Simulation summary

GeIrF₆ in P3̄
functional: MS-B86bl
largest spin moment on one atom: 0.277 μB

FeCoSi in P3m1
functional: PBEsol+SOC
magnetic moment: 0.9 μB/atom

Zr3Te2 in I4/mmm, -1.5% biaxial strain in the (001) plane
functional: rev-vdW-DF2
density of states within about 0.2 eV of the Fermi level: 0.618 states/eV per atom
energy relative to the unstrained cell: 6.895 meV/atom
mean in-plane stress, positive in tension: -2.889 GPa

AgC₄N₃ in Ima2
functional: r²SCAN+D3(BJ)
lattice constant a: 7.843 Å
lattice constant b: 9.508 Å
lattice constant c: 6.384 Å
density: 2.762 g/cm³
mean distance to the nearest neighbour: 1.312 Å
shortest distance from Ag to its first shell of neighbours: 2.108 Å
measured: a = 8.064, b = 9.777, c = 6.279 Å (single crystal, 100 K, single-crystal X-ray diffraction, on the paper's own axes)

Nb3S5 in P1
functional: DFT (PBEsol)
volume: 18 Å³/atom

InGaPSb in Pmmm
functional: DFT (PBEsol)
density of states within about 0.2 eV of the Fermi level: 0.484 states/eV per atom
mean Fermi velocity: 8.258 10⁵ m/s

HfTa₃C₃Si in R3m
functional: r2SCAN meta-GGA
density of states within about 0.2 eV of the Fermi level: 0.460 states/eV per atom

Au2In2S3Te in C2
functional: DFT (PBEsol)
remark: doubtful
electron effective mass: 0.31 m_e